Task: estimate the PBE result for hexagonal CsI<sub>3</sub>Mg (P6<sub>3</sub>/mmc, no. 194).
Answer: hole effective mass m<sub>h</sub>* harmonically averaged over directions 1.086 m_e

Q: What does PET-OMAD-S (machine-learned potential) give for rhombohedral ordered Hf<sub>0.8</sub>Zr<sub>0.2</sub>N (R-3m, no. 166) (+1% biaxial strain in the (010) plane)?
A: The average volume per atom is 11.6 Å³ per atom.

Q: What does GFN1-xTB (tight binding) give for orthorhombic ordered Mo<sub>0.25</sub>W<sub>0.75</sub>S<sub>2</sub> (Imm2, no. 44) (-1% biaxial strain in the (010) plane) (remark: doubtful)?
A: The conduction-band effective mass is 1.40 m_e.

Task: estimate the PBEsol result for 3C-SiC (F-43m).
Answer: average volume per atom 10.5 Å³ per atom
Experiment gives it a volume of 10.35 Å³/atom (diffraction).

Q: What does r2SCAN give for orthorhombic O<sub>3</sub>Sb<sub>2</sub> (Fdd2, no. 43) (on the lattice of Au2O3)?
A: The theoretical minimum direct band gap is 1.166 eV.
When unstrained O3Sb2 (orthorhombic, Pccn) is measured, the optical gap is 3.3 eV.

Q: What does r2SCAN give for tetragonal ordered Sr<sub>0.5</sub>Ca<sub>0.5</sub>ZrO<sub>3</sub> (P4/mmm, no. 123) (remark: doubtful)?
A: The hole effective mass m<sub>h</sub>* harmonically averaged over directions is 1.283 m_e.

Task: estimate the HSE06@PBE result for tetragonal ordered Cd<sub>0.5</sub>Zn<sub>0.5</sub>SnO<sub>2</sub> (P4mm, no. 99) (at 6 GPa).
Answer: theoretical band gap 1.48 eV

Task: estimate the PBE result for cubic NiSe (Fm-3m, no. 225) (+1% biaxial strain in the (001) plane).
Answer: average volume per atom 15.9 Å³ per atom
Experimentally, unstrained NiSe (P63/mmc) has a volume of 15.55 Å³/atom (diffraction).

Q: What does vdW-DF-cx give for Sc2InAlN4 (C2/m)?
A: The theoretical minimum direct band gap is 1.834 eV.

Task: estimate the PBEsol result for cubic Ag<sub>3</sub>V (Pm-3m, no. 221) (+0.5% uniaxial strain along [111]).
Answer: electronic density of states near the Fermi level (within about 0.2 eV) 0.712 states/eV per atom, mean Fermi speed 3.337 10⁵ m/s, spin polarization near the Fermi level 39.75 % and max. atomic spin moment m<sub>s</sub> 2.987 Bohr magnetons

Q: What does PBEsol give for monoclinic ordered Sc<sub>0.4</sub>In<sub>0.2</sub>Al<sub>0.4</sub>N (C2/m, no. 12) (+0.5% biaxial strain in the (010) plane)?
A: The theoretical band gap is 1.71 eV.

Task: estimate the PBE result for VSnSSe3 (Pm) (on the lattice of VPtSSe3).
Answer: electronic density of states near the Fermi level (within about 0.2 eV) 0.560 states/eV per atom, spin polarization near the Fermi level 59.61 % and max. atomic spin moment m<sub>s</sub> 1.222 Bohr magnetons

Task: estimate the revPBE result for AsGa (+1.5% biaxial strain in the (001) plane).
Answer: energy relative to the unstrained structure 3.198 meV atom⁻¹ and mean in-plane stress (negative in compression) 1.397 GPa

Task: estimate the PET-OMat-S (machine-learned potential) result for tetragonal CaHf<sub>2</sub>MgP<sub>4</sub> (P4/mmm, no. 123) (+6.75% shear strain between [110] and [001]).
Answer: energy relative to the unstrained structure 12.71 meV atom⁻¹ and shear component of the stress tensor 3.171 GPa

Task: estimate the PBEsol result for orthorhombic ordered Sn<sub>0.25</sub>Ge<sub>0.25</sub>Si<sub>0.5</sub>O<sub>2</sub> (Pmmm, no. 47) (+2.4% uniaxial strain along [010]).
Answer: a-axis length 2.847 Å, length of lattice vector b 6.414 Å, cell parameter along the c axis 6.297 Å, ρ<sub>calc</sub> 5.423 g/cc, average nearest-neighbor distance 1.851 Å and shortest O–X distance (X in the first shell) 1.810 Å

Task: estimate the r²SCAN+D3(BJ) result for WTi2ReS8 (Pmm2).
Answer: ρ<sub>calc</sub> 5.473 g/cc, average nearest-neighbor distance 2.391 Å, a-axis length 3.199 Å, length of lattice vector b 12.13 Å, cell parameter along the c axis 5.645 Å and mean distance between the titanium site and the 6 closest atoms 2.422 Å

Task: estimate the r2SCAN result for orthorhombic N<sub>2</sub>TaV (Pmm2, no. 25) (-3% uniaxial strain along [100]).
Answer: min. optical phonon freq. at Γ (imag. as negative) 241.2 cm^-1

Task: estimate the PBEsol result for tetragonal ordered Ge<sub>0.25</sub>Si<sub>0.75</sub>O<sub>2</sub> (P-4, no. 81) (+2.4% biaxial strain in the (001) plane).
Answer: a-axis length 5.089 Å, cell parameter along the c axis 7.350 Å, ρ<sub>calc</sub> 2.485 g/cc, average nearest-neighbor distance 1.635 Å, shortest O–X distance (X in the first shell) 1.626 Å and maximum distance from O to its first-shell neighbors 1.735 Å

Q: What does PET-OMat-S (machine-learned potential) give for tetragonal Al<sub>2</sub>CuRu (P4/mmm, no. 123) (-3% biaxial strain in the (100) plane, other dimensions held)?
A: The energy relative to the unstrained structure is 28.76 meV atom⁻¹ and the mean in-plane stress (negative in compression) is -12.35 GPa.

Q: What does PBE give for Mn2NCl (P3m1)?
A: The net spin moment is 0.69 μB/atom.

Task: estimate the r2SCAN result for cubic AlSe<sub>8</sub>V<sub>4</sub> (F-43m, no. 216) (on the lattice of V4AlS8).
Answer: net spin moment 0.38 μB/atom

Task: estimate the HSE06 result for Mn2STe (P3m1).
Answer: net spin moment 0.00 μB/atom

Task: estimate the PBE result for monoclinic Mn<sub>4</sub>O<sub>8</sub>Zn (C2/m, no. 12) (remark: doubtful).
Answer: electronic density of states near the Fermi level (within about 0.4 eV) 0.343 states/eV per atom and spin polarization near the Fermi level 48.65 %

Q: What does PW91 give for hexagonal BNbRu (P-62m, no. 189) (+3% uniaxial strain along [11-20])?
A: The theoretical band gap is 0.00 eV.
In experiments on unstrained BNbRu (Pmma), the band gap is 0 eV (a metal, no gap).